Calculated properties

* MnNi5 (No. 123): MACE-MPA-0 (machine-learned potential) (remark: not the ground state; without LO-TO splitting) highest optical phonon frequency at Γ 259 cm-1
* B2 VRu, -3% (111) biaxial strain: GGA-PBEsol volume 12.7 Å3/atom; vs observed: unstrained VRu (Pm-3m): volume = 13.37 Å³/atom (diffraction)
* In3GaP4 (P-4m2): HSE calculated E_g 1.56 eV; vs observed: In0.75Ga0.25P (P63mc): band gap = 1.6 eV (nanostructure, 10 K, photoluminescence assigned to band-to-band emission)
* SrPtSb-type BaPtAs: GGA-PBEsol (remark: without LO-TO splitting) highest optical phonon frequency at Γ 200 cm-1
* TiCo5S6 (P-31m): PET-OMat-S (machine-learned potential) volume 13.2 Å3/atom
* Nb2W3Al (R-3m): GGA-PBEsol (remark: doubtful) Drude plasma energy ħω_p averaged over directions 4.254 eV, ω_p ∥ c 4.120 eV
* MgY2Te4 (No. 166): r2SCAN+rVV10+SOC conduction-band effective mass 0.45 m_0
* Sr2GeAl7 (No. 115): SevenNet-0 (machine-learned potential) (remark: without LO-TO splitting) highest optical phonon frequency at Γ 312 cm-1
* MoCo2 (Fd-3m): MS0 density of states within about 0.2 eV of the Fermi energy 1.009 states/eV per atom, degree of spin polarisation around E_F 11.51 %, largest on-site spin moment 1.636 Bohr magnetons
* In2Al2P3As (No. 160), fixed In2Ga2P3As cell: PET-OMat-S (machine-learned potential) softest optical mode frequency at q = 0 (negative if unstable) 40.46 cm-1
* MoAl2 (No. 59): GGA-PBEsol density of states within about 0.2 eV of the Fermi energy 0.324 states/eV per atom, Drude plasma energy ħω_p averaged over directions 5.385 eV, ħω_p,ab 6.455 eV, ω_p ∥ c 1.918 eV, direction-averaged ρλ 13.15 10⁻¹⁶ Ω m², ρλ perpendicular to the c-axis 9.303 10⁻¹⁶ Ω m²
* AgCu2Sn4 (No. 166): SevenNet-0 (machine-learned potential) incompressibility 64 GPa
* BaSr2S3 (No. 164): GGA-PBEsol volume 28.2 Å3/atom
* WPd3 (No. 139), 5 GPa: HSE (remark: without LO-TO splitting) highest optical phonon frequency at Γ 242 cm-1
* In2SnSe (No. 122): GGA-PBEsol incompressibility 40 GPa
* NaCuSe (No. 63), 8 GPa: GGA-PBEsol (remark: doubtful: two programs disagree under PBEsol) softest optical mode frequency at q = 0 (negative if unstable) 46.60 cm-1